When the point defect C_{N} (site 4 of 4) in InB5N6 (Cm, monoclinic) (16.7% C substitution) is calculated with LDA, the computed largest gap near EF is 0.877 eV and the computed energy gap between occupied and unoccupied states is 0.000 eV.
We ran r²SCAN on the point defect Si_{B} in cristobalite-type boron phosphate (I-4, tetragonal) (substituted fraction x = 1/8) and found that its computed largest gap near EF is 7.570 eV and its computed energy gap between occupied and unoccupied states is 0.000 eV.
When the point defect Zn_{Al} (site 3 of 4) in Al4TeSeS2 (P3m1, trigonal) (substituted fraction x = 1/16) is calculated with PBE+rVV10L, the computed largest gap near EF is 0.680 eV and the computed energy gap between occupied and unoccupied states is 0.000 eV.
Measurements on Mg0.5Zn0.5O (alloy) find a band gap of 4.5 eV (film, metastable solid solution). We ran r2SCANh+D4 on ZnMgO2 (P-4m2, tetragonal) and found that its computed largest gap near EF is 3.401 eV and its computed energy gap between occupied and unoccupied states is 3.401 eV.
We ran HSE06 on the neutral point defect Al_{Ga} (site 3 of 3) in AlGa3In2N6 (Pm, monoclinic) (periodic cell with 24 atoms) and found that its computed largest gap near EF is 1.741 eV and its computed energy gap between occupied and unoccupied states is 1.741 eV.
We ran HSE06 on the point defect Ti_{Y} in lanthanum yttrium oxide (LaYO3) (P3m1, trigonal) (doped with 25% titanium and biaxially strained by -1.2% in the (0001) plane) and found that its computed largest gap near EF is 3.248 eV, its computed energy gap between occupied and unoccupied states is 1.314 eV, its net spin magnetisation per cell is 1 μ_B and its highest spin magnetic moment among all atomic sites is 0.544 μ_B.
When the point defect Sn_{Bi} in cubic antiperovskite Ca3NBi (25% Sn substitution) is calculated with PBEsol, the computed largest gap near EF is 0.215 eV and the computed energy gap between occupied and unoccupied states is 0.000 eV.
In experiments on undoped Al2O3 (α, R-3c), the band gap is 8.8 eV (300 K). We ran PBEsol on the neutral point defect V_{Al} (5-fold site) in alumina (Al2O3) (R3m, rhombohedral) (periodic cell with 35 atoms) and found that its computed largest gap near EF is 3.737 eV and its computed energy gap between occupied and unoccupied states is 0.000 eV.
When Sb substituting for S (next to 2 Cd and 2 Hg) in Cd2HgS3 (Cm) (1 in 15) is calculated with PBEsol0 (remark: doubtful), the computed largest gap near EF is 1.102 eV and the net spin magnetisation per cell is 1 μ_B.
In experiments on undoped SbSI (paraelectric orthorhombic Pnma), the band gap is 1.89 eV (single crystal, 300 K, optical absorption spectroscopy). When the point defect Te_{I} in antimony sulfoiodide (SbSI) (Pnma, orthorhombic) (substituted fraction x = 1/8) is calculated with r2SCAN+rVV10, the computed largest gap near EF is 1.032 eV and the computed energy gap between occupied and unoccupied states is 0.252 eV.
We ran PBEsol on Cd5SSe4 (Cm, monoclinic) and found that its computed largest gap near EF is 0.497 eV and its computed energy gap between occupied and unoccupied states is 0.497 eV.
We ran HSE06 on the point defect Al_{Zn} in ZnK4AsP (R3m, rhombohedral) (substituted fraction x = 1/4) and found that its computed largest gap near EF is 0.865 eV, its computed energy gap between occupied and unoccupied states is 0.000 eV and its highest spin magnetic moment among all atomic sites is 0.024 μ_B.